Computed values

cadmium beryllium telluride (Cd₂Be₃Te₅) (space group I4̄m2) by MS0 -> mean electron mass 0.70 electron masses
Ir-Al compound Ir₇Al₃ (space group C2/m), +2% biaxial (010) strain at constant perpendicular cell length by PET-OMat-S (machine-learned potential) -> energy relative to the unstrained cell 18.55 meV/atom, mean in-plane stress, positive in tension 9.828 GPa
Co-Ag-Cu compound Co₃Ag₂Cu (space group C2/m), cell parameters taken from Co₃Pt₂Cu by r2SCAN -> net moment 0.90 μB per atom
Mg2Cd3ZnO6 (space group P2/m), -1.5% uniaxial strain along [010], other dimensions held by r2SCAN -> energy relative to the unstrained cell 2.199 meV/atom, uniaxial stress, positive in tension -3.683 GPa
TiPd7 (space group P-6m2) by EAM (force field) -> volume 15.3 Å³ per atom
Pt-Al compound Pt₅Al₇ (space group Amm2), cell parameters taken from Ag₅Al₇ by HSE06 -> theoretical band gap 0.00 eV
Ba-Cu-Sn-Bi compound Ba₂Cu₄Sn₃Bi (space group P4̄m2) by HSE06 -> energy of formation -0.37 eV per atom
Al₄InPSb₄ (space group R3m) by r2SCAN -> volume 28.7 Å³ per atom
lanthanum chromium carbide (La₂Cr₂C₃) (space group C2/m) by LDA (remark: doubtful: it includes the strain energy of another functional's geometry) -> energy of formation -0.19 eV per atom
TaCu₂LiSeS₃ (space group C2) by AM05 (remark: doubtful: it includes the strain energy of another functional's geometry) -> energy relative to the Cm order 1.038 meV/atom
Rb₂I₃BrF₂ (space group Amm2), Amm2 atomic arrangement with 0% mixed pairs by PBEsol (remark: doubtful) -> hole mass (harmonic mean over directions) 0.956 m_e
C₁₆H₈Br₈GaS₄Se₈ (space group C2/c), ε_[001] = -0.5%, uniaxial by r²SCAN+D3(BJ)-ATM -> volume 18.9 Å³ per atom [experimental value: unstrained C16H8Br8GaS4Se8 (C2/c): volume = 19.03 Å³/atom (293 K, diffraction)]
Hf-Au-Cu-In compound HfAuCuIn (space group F4̄3m) by vdW-DF3-opt2 (remark: doubtful) -> mean Fermi velocity 6.974 10⁵ m/s
AgF2 (space group Immm), +4.5% biaxial strain in the (010) plane, other dimensions held by HSE06+D3(BJ) (remark: doubtful: the run may have ended in a false, metastable or unconverged electronic or spin state) -> density of states within about 0.2 eV of the Fermi level 0.146 states/eV per atom
Zn₃Mg₂S₄Se (space group I4̄m2) by TASK -> mean electron mass 0.28 electron masses
TiZnIn (space group P63/mmc) by HSE06 (remark: without LO-TO splitting) -> top optical phonon 221 cm⁻¹
Co2Pt4AuNi (space group P4mm) by PBEsol+DMFT -> largest lasting moment of a d shell in the paramagnet 1.385 μB, largest instantaneous moment of a d shell 1.830 μB, mass enhancement of the quasiparticles 2.599
PbSi₉C₂ (space group P3m1) by r2SCAN -> theoretical band gap 0.00 eV
Hf₆CN₂ (space group P3̄1m), biaxial ε∥ = -1.5%, (101̄0) plane by r2SCAN -> density of states within about 0.2 eV of the Fermi level 0.770 states/eV per atom, energy relative to the unstrained cell 9.230 meV/atom, mean in-plane stress, positive in tension -6.425 GPa
yttrium nickel palladium arsenide (Y₂NiPdAs₂) (space group Pmc2₁) by LDA -> density of states within about 0.4 eV of the Fermi level 0.431 states/eV per atom
Al₂In₃AsSb₄ (space group Imm2), cell parameters taken from In₃Ga₂AsSb₄ by HSE06 -> onset of strong absorption (10 per μm) 1.895 eV, reflectance at 589 nm 38.53 %, refractive index at 589 nm 4.122, extinction coefficient at 589 nm 0.768, refractive index at 193 nm 0.939, extinction coefficient at 193 nm 2.367
TaMo2WTe8 (space group Imm2) by optB88-vdW -> theoretical band gap 0.00 eV
MnCo3Pt2Ni2 (space group P-4m2), at 12 GPa by HSE06 -> volume 12.2 Å³ per atom
CH6F6N3As (space group R-3m), at 3 GPa by HSE06+D3(BJ) -> volume 8.6 Å³ per atom